Simulation summary

AuSbTe₄ (#164) / r²SCAN+D4 / net moment 0.00 μB per atom
boron antimonide (#216) / r²SCAN+rVV10 / net moment 0.00 μB per atom
Zn₄SbPI₂ (#121) / r²SCAN+rVV10 / net moment 0.00 μB per atom
Ni₂Fe₃ (#139) / r2SCAN meta-GGA (remark: the magnetic order is undecided) / net moment 1.94 μB per atom [experiment: Fe0.6Ni0.4 (alloy, Fm-3m): saturation moment per atom = 1.673 μB (5 K, SQUID magnetometry)]
SnTiHf₄C₄ (#186) / r2SCAN meta-GGA / net moment 0.00 μB per atom
Cs2CaP2O6 (R-3m) / r²SCAN+rVV10 / net moment 0.00 μB per atom
NH₈In₈PI₁₀ (#1) / r²SCAN+rVV10 / net moment 0.00 μB per atom
CoLi₄H₅ (#87) / r2SCAN meta-GGA / net moment 0.00 μB per atom
Nb₁₂Ge₃Sb (#65) / r2SCAN meta-GGA / net moment 0.00 μB per atom
BiInAuPt (#187) / r2SCAN meta-GGA / net moment 0.00 μB per atom
Sr₂GeMoO₆ (#123) / r²SCAN+rVV10 / net moment 0.00 μB per atom
Sn₂In₄ZnCdAs₈ (#111) / HSE06+D3 / net moment 0.00 μB per atom